Ca₄N₄Si (space group P4̄3n, No. 218) (spin polarisation off) was studied in r2SCAN, where its mass density equals 3.23 g cm⁻³ and its crystal binding energy relative to isolated atoms equals 4.78 eV atom⁻¹. spinel Co₂O₄Zn was studied in r2SCAN, where its K_0 equals 230 GPa. When Al2Tb (Fd-3m) is measured, the density is 5.807 g/cm³ (X-ray density). Within r2SCAN, MgCu2-type Al₂Tb is found to have a mass density of 5.84 g cm⁻³, a signed distance to the hull of all other phases (positive above) of -91 meV atom⁻¹ and a N(E_F) of 0.73 per eV per atom. Within r2SCAN+rVV10, B₃Hg₂Rh₄ (space group Amm2, No. 38) (spin polarisation off) is found to have a calculated energy band gap of 0.00 eV. Within r2SCAN, Al₂LaNi (space group Cmcm, No. 63) is found to have a volume per atom of 19.8 Å3/atom. Within r2SCAN, the (001) face of Ge₂LaPt (space group Immm, No. 71) is found to have an E_vac − E_F of 3.15 eV. Nd3Lu4Mg13 (space group P4mm) (compare: mixture) was studied in BEEF-vdW against the same mixture, where its formation energy from competing phases (BEEF-vdW) equals 19 meV atom⁻¹. AgS₂Y (space group I4₁md, No. 109) was studied in HSE06, where its calculated minimum direct band gap equals 3.24 eV. Within r2SCAN, B₄CKN₃ (space group Cmcm, No. 63) is found to have a calculated energy band gap of 2.00 eV. Within PBE, CsAu5Sn4 (space group P-3m1) is found to have a magnetic moment per atom of 0.00 μ_B/atom. In the lab, Co (fcc, Fm-3m) shows a density of 8.8 g/cm³ (298 K) and a cohesive energy of 440 kJ/mol, or 4.56 eV per atom (heat of atomization at 298 K). Within r2SCAN, Co (space group Fm3̄m, No. 225) (spin polarisation off) is found to have a mass density of 9.85 g cm⁻³, a crystal binding energy relative to isolated atoms of 4.23 eV atom⁻¹ and a N(E_F) of 1.856 per eV per atom. Experimentally, Na2S (Fm-3m) has a volume of 23.39 Å³/atom (diffraction). Na2S (space group P63/mmc) was studied in r2SCAN, where its volume per atom equals 20.1 Å3/atom. Within DD-r2SCANH with spin-orbit coupling, H₂O₆Se₂Sr (space group P1̄, No. 2) is found to have a calculated energy band gap of 7.50 eV. The (011̄1) face of Hf₂S (space group P3̄m1, No. 164) was studied in r2SCAN, where its E_vac − E_F equals 3.62 eV. Pd on Rh(100), at 425 K and 0.5 ML/s was studied in PBE, where its terrace diffusion barrier E_d equals 0.725 eV and its step-down barrier E_down equals 0.814 eV. Within PBEsol, Si: silicon with 1 Al and 1 F added, in charge state +1, structure db3b70 is found to have a net change in energy since the start of 0.28 eV.